First-principles data

At the r²SCAN, harmonic level, Ba2CaTeO6 in Fm-3m shows a lowest Γ-point optical phonon frequency (r2SCAN, negative if imaginary) of 36 1/cm, a highest optical phonon frequency at the Gamma point calculated with r2SCAN without LO/TO splitting of 745 1/cm, a min. cell-doubling phonon freq. (r2SCAN, imaginary as negative) of 78 1/cm, a softest unstable phonon frequency calculated with the r2SCAN functional (negative, or 0 if there is none) of 0 1/cm, a r²SCAN maximum phonon frequency ω_max of 746 1/cm and an average phonon frequency (r2SCAN) of 310 1/cm. In the lab, Ba2CaTeO6 (Fm-3m) shows a highest zone-centre phonon of 748 cm⁻¹ (powder, Raman).
According to r²SCAN, harmonic, Ga2Ag6Ba in No. 123 has a lowest Γ-point optical phonon frequency (r2SCAN, negative if imaginary) of -22 1/cm, a highest optical phonon frequency at the Gamma point calculated with r2SCAN without LO/TO splitting of 173 1/cm, a min. cell-doubling phonon freq. (r2SCAN, imaginary as negative) of -32 1/cm, a softest unstable phonon frequency calculated with the r2SCAN functional (negative, or 0 if there is none) of -32 1/cm and a r²SCAN maximum phonon frequency ω_max of 189 1/cm.
At the r²SCAN, harmonic level, Zr2ZnN in Cmcm shows a lowest Γ-point optical phonon frequency (r2SCAN, negative if imaginary) of 107 1/cm, a highest optical phonon frequency at the Gamma point calculated with r2SCAN without LO/TO splitting of 537 1/cm, a min. cell-doubling phonon freq. (r2SCAN, imaginary as negative) of 31 1/cm, a softest unstable phonon frequency calculated with the r2SCAN functional (negative, or 0 if there is none) of 0 1/cm, a r²SCAN maximum phonon frequency ω_max of 581 1/cm and an average phonon frequency (r2SCAN) of 246 1/cm.
At the r²SCAN+rVV10, harmonic level, Cd3PdRb in No. 74 shows a lowest Γ-point optical phonon frequency (r2SCAN, negative if imaginary) of -13 1/cm, a highest optical phonon frequency at the Gamma point calculated with r2SCAN without LO/TO splitting of 221 1/cm, a min. cell-doubling phonon freq. (r2SCAN, imaginary as negative) of 11 1/cm, a softest unstable phonon frequency calculated with the r2SCAN functional (negative, or 0 if there is none) of -13 1/cm and a r²SCAN maximum phonon frequency ω_max of 233 1/cm.
According to r²SCAN+rVV10, harmonic, TlHg3Se2 in C2/m has a lowest Γ-point optical phonon frequency (r2SCAN, negative if imaginary) of 14 1/cm, a highest optical phonon frequency at the Gamma point calculated with r2SCAN without LO/TO splitting of 174 1/cm, a min. cell-doubling phonon freq. (r2SCAN, imaginary as negative) of -8 1/cm, a softest unstable phonon frequency calculated with the r2SCAN functional (negative, or 0 if there is none) of -8 1/cm and a r²SCAN maximum phonon frequency ω_max of 176 1/cm.
According to r²SCAN, harmonic, layered perovskite RuSr2O4 has a lowest Γ-point optical phonon frequency (r2SCAN, negative if imaginary) of 111 1/cm, a highest optical phonon frequency at the Gamma point calculated with r2SCAN without LO/TO splitting of 631 1/cm, a min. cell-doubling phonon freq. (r2SCAN, imaginary as negative) of -124 1/cm, a softest unstable phonon frequency calculated with the r2SCAN functional (negative, or 0 if there is none) of -124 1/cm and a r²SCAN maximum phonon frequency ω_max of 761 1/cm. Experiment gives it a highest zone-centre phonon of 670 cm⁻¹ (Ruddlesden-Popper n=1, single crystal, far-infrared reflectivity with Kramers-Kronig analysis).
At the r²SCAN+rVV10, harmonic level, BiSbS3 in Pnma shows a lowest Γ-point optical phonon frequency (r2SCAN, negative if imaginary) of 22 1/cm, a highest optical phonon frequency at the Gamma point calculated with r2SCAN without LO/TO splitting of 327 1/cm, a min. cell-doubling phonon freq. (r2SCAN, imaginary as negative) of 16 1/cm, a softest unstable phonon frequency calculated with the r2SCAN functional (negative, or 0 if there is none) of 0 1/cm, a r²SCAN maximum phonon frequency ω_max of 333 1/cm and an average phonon frequency (r2SCAN) of 163 1/cm.
At the r²SCAN, harmonic level, CaSrN2 in No. 12 shows a lowest Γ-point optical phonon frequency (r2SCAN, negative if imaginary) of 115 1/cm, a highest optical phonon frequency at the Gamma point calculated with r2SCAN without LO/TO splitting of 1498 1/cm, a min. cell-doubling phonon freq. (r2SCAN, imaginary as negative) of 51 1/cm, a softest unstable phonon frequency calculated with the r2SCAN functional (negative, or 0 if there is none) of 0 1/cm, a r²SCAN maximum phonon frequency ω_max of 1498 1/cm and an average phonon frequency (r2SCAN) of 289 1/cm.
At the r²SCAN, harmonic level, IrZrHf2N in No. 63 shows a lowest Γ-point optical phonon frequency (r2SCAN, negative if imaginary) of 78 1/cm, a highest optical phonon frequency at the Gamma point calculated with r2SCAN without LO/TO splitting of 500 1/cm, a min. cell-doubling phonon freq. (r2SCAN, imaginary as negative) of 39 1/cm, a softest unstable phonon frequency calculated with the r2SCAN functional (negative, or 0 if there is none) of 0 1/cm, a r²SCAN maximum phonon frequency ω_max of 512 1/cm and an average phonon frequency (r2SCAN) of 204 1/cm.
At the r²SCAN, harmonic level, MgCoSi2 in Cmcm shows a lowest Γ-point optical phonon frequency (r2SCAN, negative if imaginary) of 153 1/cm, a highest optical phonon frequency at the Gamma point calculated with r2SCAN without LO/TO splitting of 379 1/cm, a min. cell-doubling phonon freq. (r2SCAN, imaginary as negative) of -83 1/cm, a softest unstable phonon frequency calculated with the r2SCAN functional (negative, or 0 if there is none) of -83 1/cm and a r²SCAN maximum phonon frequency ω_max of 408 1/cm.
At the r²SCAN, harmonic level, Al27TlCu8As18Se18 in No. 115 shows a lowest Γ-point optical phonon frequency (r2SCAN, negative if imaginary) of 5 1/cm, a highest optical phonon frequency at the Gamma point calculated with r2SCAN without LO/TO splitting of 399 1/cm, a min. cell-doubling phonon freq. (r2SCAN, imaginary as negative) of 11 1/cm, a softest unstable phonon frequency calculated with the r2SCAN functional (negative, or 0 if there is none) of -10 1/cm and a r²SCAN maximum phonon frequency ω_max of 401 1/cm.
According to r²SCAN, harmonic, ZrHfN2 in No. 166 has a lowest Γ-point optical phonon frequency (r2SCAN, negative if imaginary) of 137 1/cm, a highest optical phonon frequency at the Gamma point calculated with r2SCAN without LO/TO splitting of 515 1/cm, a min. cell-doubling phonon freq. (r2SCAN, imaginary as negative) of 89 1/cm, a softest unstable phonon frequency calculated with the r2SCAN functional (negative, or 0 if there is none) of 0 1/cm, a r²SCAN maximum phonon frequency ω_max of 531 1/cm and an average phonon frequency (r2SCAN) of 322 1/cm.
At the r²SCAN+rVV10, harmonic level, Bi4Pd4Ba3 in No. 71 shows a lowest Γ-point optical phonon frequency (r2SCAN, negative if imaginary) of -39 1/cm, a highest optical phonon frequency at the Gamma point calculated with r2SCAN without LO/TO splitting of 168 1/cm, a min. cell-doubling phonon freq. (r2SCAN, imaginary as negative) of -38 1/cm, a softest unstable phonon frequency calculated with the r2SCAN functional (negative, or 0 if there is none) of -39 1/cm and a r²SCAN maximum phonon frequency ω_max of 168 1/cm.
At the r²SCAN, harmonic level, LiSbF6 in R-3 shows a lowest Γ-point optical phonon frequency (r2SCAN, negative if imaginary) of 102 1/cm, a highest optical phonon frequency at the Gamma point calculated with r2SCAN without LO/TO splitting of 644 1/cm, a min. cell-doubling phonon freq. (r2SCAN, imaginary as negative) of 62 1/cm, a softest unstable phonon frequency calculated with the r2SCAN functional (negative, or 0 if there is none) of 0 1/cm, a r²SCAN maximum phonon frequency ω_max of 700 1/cm and an average phonon frequency (r2SCAN) of 314 1/cm.
At the r²SCAN, harmonic level, AlTaO4 in Cmmm shows a lowest Γ-point optical phonon frequency (r2SCAN, negative if imaginary) of 102 1/cm, a highest optical phonon frequency at the Gamma point calculated with r2SCAN without LO/TO splitting of 859 1/cm, a min. cell-doubling phonon freq. (r2SCAN, imaginary as negative) of -17 1/cm, a softest unstable phonon frequency calculated with the r2SCAN functional (negative, or 0 if there is none) of -17 1/cm and a r²SCAN maximum phonon frequency ω_max of 868 1/cm.
At the r²SCAN, harmonic level, BiMg2O4 in Fd-3m shows a lowest Γ-point optical phonon frequency (r2SCAN, negative if imaginary) of 97 1/cm, a highest optical phonon frequency at the Gamma point calculated with r2SCAN without LO/TO splitting of 625 1/cm, a min. cell-doubling phonon freq. (r2SCAN, imaginary as negative) of 68 1/cm, a softest unstable phonon frequency calculated with the r2SCAN functional (negative, or 0 if there is none) of 0 1/cm, a r²SCAN maximum phonon frequency ω_max of 625 1/cm and an average phonon frequency (r2SCAN) of 327 1/cm.
At the r²SCAN, harmonic level, ZrMgN2 in No. 141 shows a lowest Γ-point optical phonon frequency (r2SCAN, negative if imaginary) of 175 1/cm, a highest optical phonon frequency at the Gamma point calculated with r2SCAN without LO/TO splitting of 557 1/cm, a min. cell-doubling phonon freq. (r2SCAN, imaginary as negative) of 104 1/cm, a softest unstable phonon frequency calculated with the r2SCAN functional (negative, or 0 if there is none) of 0 1/cm, a r²SCAN maximum phonon frequency ω_max of 731 1/cm and an average phonon frequency (r2SCAN) of 366 1/cm.
According to r²SCAN, harmonic, Zn5Sr in No. 62 has a lowest Γ-point optical phonon frequency (r2SCAN, negative if imaginary) of 43 1/cm, a highest optical phonon frequency at the Gamma point calculated with r2SCAN without LO/TO splitting of 252 1/cm, a min. cell-doubling phonon freq. (r2SCAN, imaginary as negative) of 28 1/cm, a softest unstable phonon frequency calculated with the r2SCAN functional (negative, or 0 if there is none) of 0 1/cm, a r²SCAN maximum phonon frequency ω_max of 252 1/cm and an average phonon frequency (r2SCAN) of 129 1/cm.
According to r²SCAN, harmonic, PtNiGe2 in No. 11 has a lowest Γ-point optical phonon frequency (r2SCAN, negative if imaginary) of 78 1/cm, a highest optical phonon frequency at the Gamma point calculated with r2SCAN without LO/TO splitting of 266 1/cm, a min. cell-doubling phonon freq. (r2SCAN, imaginary as negative) of 54 1/cm, a softest unstable phonon frequency calculated with the r2SCAN functional (negative, or 0 if there is none) of 0 1/cm, a r²SCAN maximum phonon frequency ω_max of 272 1/cm and an average phonon frequency (r2SCAN) of 159 1/cm.
According to r²SCAN, harmonic, Sc3RuC4 in Immm has a lowest Γ-point optical phonon frequency (r2SCAN, negative if imaginary) of 188 1/cm, a highest optical phonon frequency at the Gamma point calculated with r2SCAN without LO/TO splitting of 1145 1/cm, a min. cell-doubling phonon freq. (r2SCAN, imaginary as negative) of -137 1/cm, a softest unstable phonon frequency calculated with the r2SCAN functional (negative, or 0 if there is none) of -137 1/cm and a r²SCAN maximum phonon frequency ω_max of 1145 1/cm.
At the r²SCAN, harmonic level, Ag2CdSiTe4 in I-4 shows a lowest Γ-point optical phonon frequency (r2SCAN, negative if imaginary) of 24 1/cm, a highest optical phonon frequency at the Gamma point calculated with r2SCAN without LO/TO splitting of 330 1/cm, a min. cell-doubling phonon freq. (r2SCAN, imaginary as negative) of 24 1/cm, a softest unstable phonon frequency calculated with the r2SCAN functional (negative, or 0 if there is none) of 0 1/cm, a r²SCAN maximum phonon frequency ω_max of 348 1/cm and an average phonon frequency (r2SCAN) of 122 1/cm.
At the r²SCAN, harmonic level, CsCl-type AgLa in No. 221 shows a lowest Γ-point optical phonon frequency (r2SCAN, negative if imaginary) of 96 1/cm, a highest optical phonon frequency at the Gamma point calculated with r2SCAN without LO/TO splitting of 96 1/cm, a min. cell-doubling phonon freq. (r2SCAN, imaginary as negative) of -15 1/cm, a softest unstable phonon frequency calculated with the r2SCAN functional (negative, or 0 if there is none) of -15 1/cm and a r²SCAN maximum phonon frequency ω_max of 104 1/cm.
At the r²SCAN, harmonic level, Zn2PtBa3 in No. 62 shows a lowest Γ-point optical phonon frequency (r2SCAN, negative if imaginary) of 14 1/cm, a highest optical phonon frequency at the Gamma point calculated with r2SCAN without LO/TO splitting of 138 1/cm, a min. cell-doubling phonon freq. (r2SCAN, imaginary as negative) of 9 1/cm, a softest unstable phonon frequency calculated with the r2SCAN functional (negative, or 0 if there is none) of 0 1/cm, a r²SCAN maximum phonon frequency ω_max of 142 1/cm and an average phonon frequency (r2SCAN) of 76 1/cm.
According to r²SCAN, harmonic, Fe3Si2O8 in P21/c has a lowest Γ-point optical phonon frequency (r2SCAN, negative if imaginary) of 104 1/cm, a highest optical phonon frequency at the Gamma point calculated with r2SCAN without LO/TO splitting of 965 1/cm, a min. cell-doubling phonon freq. (r2SCAN, imaginary as negative) of 62 1/cm, a softest unstable phonon frequency calculated with the r2SCAN functional (negative, or 0 if there is none) of 0 1/cm, a r²SCAN maximum phonon frequency ω_max of 968 1/cm and an average phonon frequency (r2SCAN) of 431 1/cm.